{"formula": "spinel MnCr2S4", "xc": "PBE+U", "ΔE_f [eV per atom]": -0.89}
{"formula": "FeOCl", "sg": "Pmmn", "xc": "PBE0", "spin contribution to the Fe magnetic moment [μB]": 3.94}
{"formula": "alpha-Hf", "xc": "DFT-r2SCAN", "bulk modulus [GPa]": 113, "measured": "bulk modulus 109 GPa (hcp)"}
{"formula": "O2 Se1", "sg": "P4_2/mbc", "xc": "vdW-DF-cx", "V/N [Å^3/atom]": 14.6, "measured": "volume 14.65 Å³/atom (173 K, diffraction)"}
{"formula": "LiH", "sg": "Fm-3m", "xc": "PBEsol, Reuss's bound at 300 K, on the crystal relaxed again in that", "bulk modulus [GPa]": 30, "measured": "bulk modulus 33.6 GPa (polycrystal, 298 K, isothermal, 7Li isotope, Murnaghan fit, static compression)"}
{"formula": "I1 In1", "sg": "Cmcm", "xc": "PBE0", "ΔE_f [eV per atom]": -0.55, "measured": "formation enthalpy -116 kJ/mol (orthorhombic)"}
{"formula": "NaCl-type CaSe", "xc": "r²SCAN+D3", "highest Γ-point phonon frequency including LO-TO splitting [1/cm]": 270, "ν_LO(Γ) [1/cm]": 270, "measured": "zone-centre LO phonon 220 cm⁻¹"}
{"formula": "grossular (Ca3Al2Si3O12)", "xc": "HSEsol", "V/N [Å^3/atom]": 10.2, "measured": "volume 10.38 Å³/atom (diffraction)"}
{"formula": "rock-salt CaTe", "xc": "AM05", "lattice parameter a [Å]": 6.325, "measured": "a = 6.345 Å (rocksalt)"}
{"formula": "B4 Mn1", "sg": "P2_1/c", "xc": "PBE0", "C33 [GPa]": 567, "C44 [GPa]": 266, "C66 [GPa]": 274}
{"formula": "Ba2InSbSe5", "sg": "Cmc21", "xc": "HSE06+D3", "V/N [Å^3/atom]": 28.6, "measured": "volume 29.56 Å³/atom (153 K, diffraction)"}
{"formula": "CdI2-type MgI2", "sg": "P-3m1", "xc": "HSEsol", "ΔE_f [eV per atom]": -1.22, "measured": "formation enthalpy -364 kJ/mol (298 K)"}
{"formula": "CsCl-type TlCl", "xc": "vdW-DF2", "lattice parameter a [Å]": 3.981, "measured": "a = 3.842 Å"}
{"formula": "Nb4AlC3 MAX phase", "xc": "DFT-HSE06", "C33 [GPa]": 374, "C44 [GPa]": 179, "C66 [GPa]": 168}
{"formula": "Al1 Au2 Hf1", "sg": "Fm-3m", "xc": "PBE+D3", "ΔE_f [eV per atom]": -0.51}
{"formula": "rhombohedral Bi2Te3", "xc": "MS2", "longitudinal sound velocity [km/s]": 2.07, "v_T [km/s]": 1.31, "θ_D [K]": 121, "measured": "longitudinal speed of sound 2.8 km/s (polycrystal, 300 K, resonant ultrasound), transverse speed of sound 1.55 km/s (polycrystal, 300 K, resonant ultrasound), Debye temperature 155 K (calorimetric, low-temperature limit)"}
{"formula": "Bi4 O12 Si3", "sg": "I-43d", "xc": "RPBE", "bulk modulus [GPa]": 39}
{"formula": "β-Bi2Mo2O9", "xc": "PBE+U", "ε_∞": 5.17}
{"formula": "Ga2 S5 Sn2", "sg": "Pna2_1", "case": "at the r²SCAN equilibrium geometry", "xc": "GLLB-SC", "calculated E_gap [eV]": 2.82, "measured": "Ga2 S5 Sn2 (orthorhombic): band gap 2.14 eV"}
{"formula": "YbP", "sg": "Fm-3m", "xc": "BLYP", "bulk modulus [GPa]": 60, "measured": "bulk modulus 104 GPa (295 K, synchrotron powder X-ray diffraction under pressure)"}
{"formula": "Heusler LiPd2Ge", "sg": "Fm-3m", "xc": "vdW-DF3-opt2", "longitudinal sound velocity [km/s]": 4.41, "v_T [km/s]": 1.85, "θ_D [K]": 241, "measured": "Debye temperature 244 K (from the heat capacity's T³ term, on a polycrystal)"}
{"formula": "orthorhombic perovskite SrZrO3", "sg": "Pnma", "xc": "optB86b-vdW", "ΔE_f [eV per atom]": -3.52, "measured": "formation enthalpy -1767.3 kJ/mol (298 K)"}
{"formula": "Rb3Sb2Br9", "sg": "P-3m1", "xc": "r²SCAN+rVV10", "lattice parameter a [Å]": 7.736, "c-axis lattice parameter [Å]": 9.597, "measured": "a = 7.939, c = 9.718 Å (diffraction)"}
{"formula": "Na2 O4 W1", "sg": "Fd-3m", "xc": "r²SCAN+D4", "ΔE_f [eV per atom]": -2.36, "measured": "formation enthalpy -1545 kJ/mol (reaction calorimetry)"}
{"formula": "Cs2 I6 Te1", "sg": "Fm-3m", "xc": "DFT-r2SCAN", "lattice parameter a [Å]": 11.904, "measured": "a = 11.709 Å (300 K, time-of-flight neutron powder diffraction)"}
{"formula": "O18 Se5 Sr2 V3", "sg": "Pnma", "xc": "DFT-HSE06", "ΔE_f [eV per atom]": -1.78}
{"formula": "body-centered cubic V", "xc": "DFT (LDA)", "spin contribution to the V magnetic moment [μB]": 0.00}
{"formula": "β-pyrochlore RbOs2O6", "xc": "revPBE", "longitudinal sound velocity [km/s]": 5.84, "v_T [km/s]": 3.43, "θ_D [K]": 457, "measured": "Debye temperature 186 K (β-pyrochlore)"}
{"formula": "L12 FeNi3", "sg": "Pm-3m", "xc": "BEEF-vdW", "magnetic moment [Bohr magnetons per atom]": 1.23, "measured": "saturation moment per atom 1.2 μB (Cu3Au type, 0 K, ordered state)"}
{"formula": "O13 V6", "sg": "C2/m", "xc": "DFT-r2SCAN", "E_coh [eV per atom]": 5.99}
{"formula": "Fe1 Ga3", "sg": "P4_2/mnm", "case": "at the r²SCAN equilibrium geometry", "xc": "PBE0", "calculated E_gap [eV]": 1.61}
{"formula": "CeRu4P12", "sg": "Im-3", "xc": "MS2", "magnetic moment [Bohr magnetons per atom]": 0.00}